When zircon-type ScPO4 is calculated with vdW-DF2, the cell parameter a is 6.706 angstrom and the length of lattice vector c is 5.920 angstrom. Experiment gives it a = 6.578, c = 5.79 Å (tetragonal).

When Ta2NiS5 (space group Cmcm) is calculated with r²SCAN+D4, the cell parameter a is 3.421 angstrom, the b lattice parameter is 12.334 angstrom and the length of lattice vector c is 15.128 angstrom. Experiment gives it a = 3.415, b = 12.146, c = 15.097 Å (orthorhombic, earlier experimental structure determination, on the paper's own axes).